1. In2Al2P3Sb (space group R3m): HSE06 calculated band gap 1.14 eV
2. gamma-P3N5 (space group Imm2): PET-MAD-S 1.6 (machine-learned potential) volume 9.4 Å³ per atom [experimental value: volume 9.25 Å³/atom (diffraction)]
3. cubic K₂NaAgF₆ (space group Fm-3m): SevenNet-0 (machine-learned potential) (remark: without LO-TO splitting) highest-frequency Γ mode without LO–TO splitting 476 1/cm
4. orthorhombic LiSi₂P₃ (space group Imm2): r2SCAN-L calculated smallest direct gap 0.384 eV